First-principles data

Co substituting for Ag (site 1 of 2) in Ag2W2O7 (P-1) (1 in 8) was studied in hybrid DFT (HSE06) (remark: doubtful: the moment doesn't fit the electron count, so bands are partly filled on this k-mesh), where its computed largest gap near EF equals 2.582 eV, its computed energy gap between occupied and unoccupied states equals 0.000 eV, its cell spin magnetic moment equals 3 μ_B and its largest local magnetic moment (spin contribution) equals 2.623 μ_B.

A neutral boron antisite on the iron site in calcite-type FeBO3 (40-atom cell) was studied in hybrid DFT (HSE06), where its computed largest gap near EF equals 3.518 eV, its computed energy gap between occupied and unoccupied states equals 3.518 eV, its cell spin magnetic moment equals 5 μ_B and its largest local magnetic moment (spin contribution) equals 4.246 μ_B.

Within DFT (PBEsol), Ge substituting for Bi in Fr2AgBiI6 (Fm-3m) (1 in 4) (remark: doubtful) is found to have a computed largest gap near EF of 0.302 eV.

Within DD-RSH-CAM, NaNbS6 (Cc, #9) is found to have a computed largest gap near EF of 3.120 eV and a computed energy gap between occupied and unoccupied states of 3.120 eV.

Tellurium substituting for chlorine in CdBiS2Cl (C2/m, #12) (1 in 6) was studied in r2SCAN+D3(BJ)-ATM (remark: doubtful), where its computed largest gap near EF equals 1.129 eV.

A neutral silicon antisite on the germanium site (site 5 of 12) in ordered Ge0.75Si0.25 (Cm, #8) (64-atom cell) was studied in SCAN, where its computed largest gap near EF equals 0.622 eV and its computed energy gap between occupied and unoccupied states equals 0.622 eV.

Cs2BaSn2Te4 (C2/m) was studied in r2SCAN+rVV10, where its computed largest gap near EF equals 0.888 eV and its computed energy gap between occupied and unoccupied states equals 0.888 eV.

Within DD-PBE0, a neutral Te vacancy (next to 2 Cd and 2 Mg) in MgCd2HgTe4 (Amm2) (32-atom cell) is found to have a computed largest gap near EF of 1.315 eV and a computed energy gap between occupied and unoccupied states of 1.315 eV.

In experiments on undoped CdSnO3 (ilmenite, R-3), the band gap is 3.07 eV. Within DFT (PBEsol), Cr substituting for Sn in ilmenite CdSnO3 (R-3) (1 in 8) is found to have a computed largest gap near EF of 1.284 eV and a computed energy gap between occupied and unoccupied states of 0.000 eV.

Within hybrid DFT (HSE06), Sr2ZnO3 (Pnma, #62) is found to have a computed largest gap near EF of 4.291 eV and a computed energy gap between occupied and unoccupied states of 4.291 eV.

Within DD-RSH-CAM, Ga2Se2Te (I41md) is found to have a computed largest gap near EF of 2.946 eV and a computed energy gap between occupied and unoccupied states of 2.946 eV.

When GaAs0.25Sb0.75 (alloy, F-43m) is measured, the band gap is 0.68 eV (polycrystal, 300 K, optical). Within hybrid DFT (HSE06), Ga4AsSb3 (P-4m2) is found to have a computed largest gap near EF of 0.692 eV and a computed energy gap between occupied and unoccupied states of 0.692 eV.

Within rSCAN, a neutral scandium vacancy defect in ScAl5N6 (P-4m2, #115) (48-atom cell) is found to have a computed largest gap near EF of 1.818 eV and a computed energy gap between occupied and unoccupied states of 0.000 eV.

Within hybrid DFT (HSE06), CdAl4As4S (R3m, #160) is found to have a computed largest gap near EF of 2.273 eV and a computed energy gap between occupied and unoccupied states of 2.273 eV.

Within DFT (r2SCAN), silicon substituting for carbon in SrCF (C2/m, #12) (1 in 8) is found to have a computed largest gap near EF of 2.388 eV and a computed energy gap between occupied and unoccupied states of 2.388 eV.

As measured, RuAl2 (Fddd) has a band gap of 0.3 eV (polycrystal, 95% dense, Arrhenius fit of resistivity above 500 K). RuAl2 (I4/mmm) was studied in r2SCAN0 (remark: doubtful), where its computed largest gap near EF equals 1.263 eV and its computed energy gap between occupied and unoccupied states equals 1.263 eV.